Computed values

VNi₂ (I4/mmm, no. 139); PET-OMat-S (machine-learned potential); atomic volume: 11.6 Å^3/atom; vs expt.: VNi2 (Immm): volume 11.57 Å³/atom (diffraction)
B₃NP₂ (Imm2, no. 44); PET-OMAD-S (machine-learned potential); formation energy per atom: -0.44 eV atom⁻¹
Co7Au (Fm-3m); EAM (force field); min. optical phonon freq. at Γ (imag. as negative): 88.52 cm⁻¹
NiZnAs (F-43m, no. 216); OFR2; theoretical Eg: 0.00 eV
In3AlAs2Sb2 (Cmm2), -1% uniaxial strain along [010]; HSE; theoretical Eg: 0.58 eV
Pb₃HgSe₄ (P4/mmm, no. 123); HSE; formation energy per atom: -0.45 eV atom⁻¹
MgCd₃Te₄ (P3m1, no. 156), on the lattice of MgZn3Te4; B3PW91; theoretical Eg: 2.63 eV
Mg₃ZrTi₂Pd₆ (Immm, no. 71); HSE; density of states within about 0.4 eV of the Fermi energy: 0.581 states/eV per atom; energy relative to the composition-weighted average of MgZrPd₂ and MgTiPd₂ in their Fm-3m forms: 3.364 meV/atom
Na₂InI₃ (Immm, no. 71); PET-MAD-S 1.6 (machine-learned potential); atomic volume: 36.1 Å^3/atom
Mg₄InGaBi₂N₈ (Pm, no. 6); r²SCAN (remark: doubtful: two programs disagree under PBEsol); formation energy per atom: -0.25 eV atom⁻¹
AuGaSe2 (P42/m); GGA-PBEsol; directionally averaged hole effective mass (harmonic mean): 0.618 m_e; Voigt–Reuss–Hill shear modulus: 5.55 GPa; Young's modulus (Voigt–Reuss–Hill average): 13.95 GPa; single-crystal elastic constant C11: 12.89 GPa; single-crystal elastic constant C12: 2.06 GPa
Ta₂CrFe (Fm-3m, no. 225); TM; density of states within about 0.2 eV of the Fermi energy: 0.357 states/eV per atom; mean Fermi velocity ⟨vF⟩: 3.734 10⁵ m/s
SrCuSeF (P4/nmm), +1% uniaxial strain along [110]; HISS; min. optical phonon freq. at Γ (imag. as negative): 63.82 cm⁻¹
CdZn3Se3Te (R3m); GGA-PBEsol; theoretical smallest direct gap: 0.478 eV
Y₃FeNi₂ (P4/mmm, no. 123); MACE-MPA-0 (machine-learned potential) (remark: without LO-TO splitting); highest-frequency Γ mode without LO–TO splitting: 160 cm⁻¹
Na₃BiS₄ (I-42m, no. 121), on the lattice of Ag3BiS4; GW (G₀W₀@r2SCAN); theoretical smallest direct gap: 3.272 eV